First-principles data

We ran WC on TiN and found that its average volume per atom is 9.3 A^3/atom. Experiment gives it a volume of 9.49 Å³/atom (diffraction). When IrRuSi<sub>4</sub> (R-3m, no. 166) is calculated with DFT (PBE), the average volume per atom is 15.4 A^3/atom. When ZrTi<sub>2</sub>HfO<sub>8</sub> (Pmmm, no. 47) is calculated with SevenNet-l3i5 (machine-learned potential), the average volume per atom is 11.9 A^3/atom. When Au<sub>2</sub>AgSb (R-3m, no. 166) (pressure: 4.5 GPa) is calculated with r2SCAN meta-GGA, the average volume per atom is 19.1 A^3/atom.